La2RuInO6 (space group Fm-3m) by LDA → volume per atom 12.7 A^3/atom
rhombohedral Sc₂InGaSe₆ (scandium indium gallium selenide) (space group R3) by LDA → calculated energy gap 0.90 eV
LaLuO3 (space group Pnma), on the lattice of LaInO3 by GGA-PBE → calculated energy gap 4.55 eV [observed: LaLuO3 (Pnma): optical gap = 5.6 eV (at an unstated temperature, on a single crystal)]
trigonal TaReS₃Se (space group P3m1) by PBE+D3(BJ) → E_f -0.70 eV per atom
wurtzite InSb (space group P63mc) by r2SCAN+D3(BJ) → calculated energy gap 0.00 eV [observed: InSb (F-43m): band gap = 0.16 eV]
tetragonal La₃Si₂N₃O₄ (space group I4̄m2), on the lattice of La3Ti2N3O4 by GGA-PBEsol → effective mass of electrons 0.38 m_0
InAl2As2Sb (space group P3m1) by GGA-PBEsol → E_f -0.21 eV per atom
tetragonal Hf-Zr-Cu compound HfZrCu (space group I4mm) by GGA-PBE → calculated energy gap 0.00 eV
trigonal Hf-Ta compound Hf₄Ta (space group P3̄m1), at 0.5 GPa by LDA → calculated energy gap 0.00 eV
trigonal WReSe₃Te (space group P3m1) by PBE+D3(BJ) → density of states within about 0.2 eV of the Fermi energy 0.414 states/eV per atom, Hill shear modulus 38.23 GPa, E_VRH 92.73 GPa, C11 156.8 GPa, C12 20.79 GPa, C13 24.22 GPa
tetragonal BaSnO₂ (barium tin oxide) (space group P4mm), -2.25% biaxial strain in the (001) plane, other dimensions held by HSE03 → calculated energy gap 1.38 eV
monoclinic SnSi₅Ge₆ (space group Pm) by HSE → calculated direct band gap 0.967 eV